First-principles data

r²SCAN run on Y2Fe3Si4 (#63) finished: compression modulus = 122 GPa
r²SCAN+U run on MgMo2O4 (#46) finished: magnetization M = 0.00 μB/atom
r²SCAN+DMFT at 600 K, paramagnetic run on CaCrO3 (Pnma), double counting: following, kelvin: 600 finished: DMFT gap in the paramagnetic phase = 0.0 eV, largest persistent on-site moment along one axis in the paramagnetic DMFT solution = 1.79 μB, maximum DMFT instantaneous local moment √⟨m_z²⟩ = 2.27 μB
r²SCAN+rVV10 run on Ni2Bi (Cmcm) finished: mean atomic volume = 17.7 A^3/atom
r²SCAN+rVV10 run on La2SbO5 (#62) finished: crystal density = 6.53 g/cm3, energy above the convex hull of competing phases = 28 meV per atom, E_coh = 6.22 eV/atom
r²SCAN+rVV10 run on Ti3PtP2 (#115) finished: formation energy per atom = -1.06 eV/atom
r²SCAN run on Heusler ScAu2In finished: mean atomic volume = 19.1 A^3/atom [measured: volume 18.73 Å³/atom (diffraction)]
r²SCAN run on Zr3TaRe6Zn2 (P3m1) finished: compression modulus = 236 GPa
r²SCAN+rVV10 run on Sc2SiSe5 (#2) finished: formation energy per atom = -1.34 eV/atom
r²SCAN run on Ag2Zn2SiO5 (#4) finished: crystal density = 5.95 g/cm3, energy above the convex hull of competing phases = 48 meV per atom, E_coh = 4.34 eV/atom
HSE run on RbBC7 (#187) finished: calculated lowest direct bandgap = 0.63 eV
GGA-PBEsol run on YNb3C3 (Cm) finished: crystal density = 7.06 g/cm3, DOS(EF) = 0.31 per eV per atom
a test of r²SCAN+U's magnetic order (no splitting calculated) run on Cr2SiO4 (#70) finished: HSE06-calculated average altermagnetic (AM) splitting of opposite-spin bands = 0.000 eV
r²SCAN+rVV10 run on antifluorite Rb2Te, (331) slab finished: surface energy σ = 0.24 J/m2
r²SCAN run on SiF4 (#217) finished: compression modulus = 8 GPa
r²SCAN run on Ti6Pt2CN (R-3) finished: crystal density = 8.41 g/cm3, energy above the convex hull of competing phases = 0 meV per atom, E_coh = 6.33 eV/atom, DOS(EF) = 0.61 per eV per atom
r²SCAN+rVV10 run on TeO2 (#62) finished: crystal density = 6.24 g/cm3, energy above the convex hull of competing phases = 69 meV per atom, E_coh = 3.79 eV/atom [measured: TeO2 (P41212): cohesive energy 3.57 eV per atom (heats of formation); TeO2 (paratellurite, P41212): density 5.9 g/cm³ (single crystal, 293 K)]
r²SCAN run on Ti2TaN2 (#2) finished: formation energy per atom = -1.56 eV/atom
r²SCAN+rVV10 run on ScCr3As3 (#194) finished: formation energy per atom = -0.47 eV/atom
r²SCAN+rVV10 run on Mn3C6N8S3 (#174) (remark: the magnetic order is undecided) finished: highest magnetic moment on any atom = 4.18 μB, μ0M = 0.20 T, energy of the lowest non-ferromagnetic order relative to the ferromagnetic state = -119 meV per magnetic atom
r²SCAN run on NbV2Mn6 (#69) finished: mean atomic volume = 14.6 A^3/atom
r²SCAN+rVV10 run on Ti2AsF (#166) finished: crystal density = 5.25 g/cm3, energy above the convex hull of competing phases = 378 meV per atom, E_coh = 4.98 eV/atom, DOS(EF) = 0.49 per eV per atom
r²SCAN run on CaIn2TiO6 (P42/mnm) finished: magnetization M = 0.00 μB/atom
derived from the RPA on the spins' coupling (on r²SCAN+U's orbitals) run on Cr2Ru2O11 (#167) finished: RPA energy of the ferromagnetic state relative to the most stable antiparallel order = 381 meV per magnetic atom